* Ru4NiPdAl4 (Amm2), -0.5% uniaxial strain along [001]: MACE-MPA-0 (machine-learned potential) min. optical phonon freq. at Γ (imag. as negative) 39.78 cm-1
* Sn₅GeSiC₃ (#8): HISS volume 19.6 Å3/atom
* HfTeSe (#12), at 2 GPa: DFT-LDA volume 24.7 Å3/atom
* GaIn₆N₂As₅ (#160): GGA-PBEsol density of states N(E) averaged over approximately EF ± 0.4 eV 0.107 states/eV per atom
* In₂Al₃P₄As (#160): BLYP computed direct band gap 0.677 eV
* VZn₃ (#225): SevenNet-0 (machine-learned potential) volume 14.1 Å3/atom; vs measured: VZn3 (Pm-3m): volume = 14.24 Å³/atom (diffraction)
* Ru₂HfGe₂ (#139), on the lattice of Co2HfGe2: WC density of states N(E) averaged over approximately EF ± 0.2 eV 0.703 states/eV per atom
* ScZrAl (#107): HSE (remark: without LO-TO splitting) maximum zone-center phonon frequency (no LO-TO splitting) 283 cm-1
* CdHOBr (#186): r²SCAN+D3(BJ) min. optical phonon freq. at Γ (imag. as negative) 35.69 cm-1, ⟨ε∞⟩ 3.838, long-wavelength index of refraction (isotropic average) 1.959, optical birefringence (extraordinary minus ordinary) -0.060
* TiPtAg (#107): HISS min. optical phonon freq. at Γ (imag. as negative) 132.9 cm-1
* PSI (#12): HSE06+D3(BJ) computed direct band gap 1.807 eV
* 10H-ZnS (#186), -0.75% biaxial strain in the (11-20) plane: Stillinger-Weber (force field) volume 19.6 Å3/atom; vs measured: unstrained ZnS (10-layer polytype, P63mc): volume = 19.76 Å³/atom (diffraction)
* Li₂BaP₂ (#139): PET-MAD-S 1.6 (machine-learned potential) min. optical phonon freq. at Γ (imag. as negative) 122.9 cm-1
* Hf₃SnSe₅Te₃ (#156): rVV10 compression modulus 32 GPa
* InGa₃AlN₅ (#160), -0.8% biaxial strain in the (0001) plane: GGA-PBEsol volume 11.8 Å3/atom
* RhAsS (P213): PBEsol+DMFT long-time d-shell moment in the paramagnet (maximum over sites) 0.034 μB, maximum equal-time d-shell moment 1.176 μB